Calculated properties

compound, symmetry, system, method, remark, result, experiment
Nb5Ge3, I4/mcm, at 10 GPa, PBEsol, -, volume per atom 15.7 Å^3/atom, -
rhombohedral ZnGa4As4S, R3m, -, r2SCAN, -, effective mass of electrons 0.07 m₀, -
orthorhombic rubidium ferrate, Cmcm, FM state, MS2, -, maximum site-projected spin moment 1.167 Bohr magnetons, -
CrSi2, P4/mmm, -, r2SCAN, not the ground state, volume per atom 13.6 Å^3/atom, CrSi2 (P6422): volume = 12.02 Å³/atom (diffraction)
rhombohedral CrNiF6, R-3, (0001) in-plane biaxial strain of -2%, GAM, -, maximum site-projected spin moment 2.338 Bohr magnetons; strain energy E_s 2.238 meV per atom; mean in-plane stress (negative in compression) -1.129 GPa, -
rhombohedral Be3CdHg3S7, R3m, +0.5% [0001] uniaxial strain, HSE06, -, calculated VBM–CBM gap 1.16 eV, -
orthorhombic HfZr2Rh3, Immm, (001) in-plane biaxial strain of -1%, SevenNet-0 (machine-learned potential), -, volume per atom 18.3 Å^3/atom, -
triclinic CuS2O7, P-1, -, PBEsol, doubtful, hole eff. mass (directional harmonic avg.) 4.459 m₀, -
Ge2Sn3C3, Pm, +0.75% uniaxial strain along [100], PBEsol, -, "DOS within ~0.2 eV of E_F 0.084 states/eV per atom; strain energy E_s 0.340 meV per atom; σ (uniaxial, tension positive) 0.846 GPa", -
cubic W2CrMn, Fm-3m, -, r2SCAN+SOC, -, DOS within ~0.2 eV of E_F 0.743 states/eV per atom, -
rhombohedral ZrNb2WC4, R3m, -, PBEsol, -, volume per atom 11.2 Å^3/atom, -
tetragonal SrRhIrGe2, I-4m2, (110) in-plane biaxial strain of +1.5%, PBEsol, -, volume per atom 19.1 Å^3/atom, -